Calculated properties

WTa<sub>7</sub>Ba<sub>8</sub>O<sub>16</sub>N<sub>8</sub> (P4mm)
functional: r²SCANh
theoretical E<sub>g</sub>: 0.89 eV

AlBiTe (Pnma)
functional: r²SCAN+rVV10
theoretical E<sub>g</sub>: 1.27 eV

Ta<sub>2</sub>Zn<sub>2</sub>O<sub>7</sub> (C2/m)
functional: r²SCAN+rVV10
theoretical E<sub>g</sub>: 3.90 eV

ZnErRbTe<sub>3</sub> (Cmcm)
functional: HSE06 hybrid DFT
remark: 4f levels left out
theoretical E<sub>g</sub>: 2.10 eV

Sc<sub>2</sub>Sr<sub>3</sub>O<sub>6</sub> (I4/mmm)
functional: HSE06 hybrid DFT
theoretical E<sub>g</sub>: 4.04 eV

2H-MoS2 (P63/mmc)
functional: evGW0
theoretical E<sub>g</sub>: 1.45 eV

Zn<sub>2</sub>CdS<sub>3</sub> (Cmc2<sub>1</sub>)
functional: DD-r²SCANH with spin-orbit coupling
theoretical E<sub>g</sub>: 3.49 eV

MgTe<sub>2</sub>O<sub>5</sub> (Pbcn)
functional: HSE06 hybrid DFT
theoretical E<sub>g</sub>: 3.34 eV

Pb5TeO8 (P21/c)
functional: HSE06 hybrid DFT
theoretical E<sub>g</sub>: 3.24 eV

SmTiPt6 (P4/mmm)
functional: r2SCAN meta-GGA
remark: 4f levels left out
theoretical E<sub>g</sub>: 0.00 eV

Ni3Ge (P63/mmc)
functional: r2SCAN meta-GGA
theoretical E<sub>g</sub>: 0.00 eV

PmI<sub>3</sub> (P6<sub>3</sub>/mmc)
functional: r²SCAN+rVV10
remark: 4f levels left out
theoretical E<sub>g</sub>: 1.95 eV

RhAsS (P2<sub>1</sub>3)
functional: HSE06 hybrid DFT
theoretical E<sub>g</sub>: 1.92 eV
measured: RhAsS (phase not stated): band gap = 1.2 eV

Bi<sub>3</sub>Te<sub>2</sub>Se (P-3m1)
functional: HSE06 with spin-orbit coupling
theoretical E<sub>g</sub>: 0.00 eV

Mg2NbN3 (C2/c)
functional: HSE06 hybrid DFT
theoretical E<sub>g</sub>: 2.05 eV

ZnGeO<sub>3</sub> (C2/c)
functional: HSE06 hybrid DFT
theoretical E<sub>g</sub>: 3.87 eV

defect chalcopyrite ZnGa2S4 (I-4)
functional: G0W0 with spin-orbit coupling
theoretical E<sub>g</sub>: 3.95 eV

cinnabar (HgS) (P3<sub>2</sub>21)
functional: DD-r²SCANH with spin-orbit coupling
theoretical E<sub>g</sub>: 2.37 eV
measured: band gap = 2.27 eV (roughly, an optical gap, at an unstated temperature)

W<sub>2</sub>B<sub>3</sub> (Imm2)
functional: r2SCAN meta-GGA
theoretical E<sub>g</sub>: 0.00 eV

PtRb<sub>2</sub>C<sub>2</sub> (P-3m1)
functional: HSE06 hybrid DFT
theoretical E<sub>g</sub>: 1.79 eV

RbSbTe2 (R-3m)
functional: G0W0 with spin-orbit coupling
theoretical E<sub>g</sub>: 1.15 eV

W<sub>8</sub>VBa<sub>7</sub>O<sub>32</sub> (P1)
functional: B3LYP
theoretical E<sub>g</sub>: 3.57 eV

Cd<sub>8</sub>Mg<sub>8</sub>O<sub>15</sub>Te (P1)
functional: r²SCANh
theoretical E<sub>g</sub>: 2.05 eV

Ag<sub>2</sub>GeTeS<sub>2</sub> (Cmc2<sub>1</sub>)
functional: HSE06 hybrid DFT
theoretical E<sub>g</sub>: 1.43 eV

Ag<sub>3</sub>PS<sub>4</sub> (Pmn2<sub>1</sub>)
functional: an optimally tuned hybrid with spin-orbit coupling
theoretical E<sub>g</sub>: 2.63 eV
measured: band gap = 2.43 eV (powder, diffuse reflectance)

RbTi2OSe2 (P4/mmm)
functional: r2SCAN meta-GGA
theoretical E<sub>g</sub>: 0.00 eV

Pd<sub>2</sub>P<sub>2</sub>O<sub>7</sub> (C2/c)
functional: r2SCAN meta-GGA
theoretical E<sub>g</sub>: 1.16 eV

Pd<sub>2</sub>NiAgO<sub>6</sub> (Cmmm)
functional: r2SCAN meta-GGA
theoretical E<sub>g</sub>: 0.00 eV

MoLaO<sub>4</sub> (C2/c)
functional: HSE06 hybrid DFT
theoretical E<sub>g</sub>: 1.41 eV

As2TeSe2 (P21/c)
functional: G0W0 with spin-orbit coupling
theoretical E<sub>g</sub>: 1.76 eV
measured: As2TeSe2 (amorphous): optical gap = 1.01 eV (optical absorption edge)

Zr6ZnGa (P4/mmm)
functional: r2SCAN meta-GGA
theoretical E<sub>g</sub>: 0.00 eV

LuNaO<sub>2</sub> (R-3m)
functional: HSE06 hybrid DFT
theoretical E<sub>g</sub>: 5.59 eV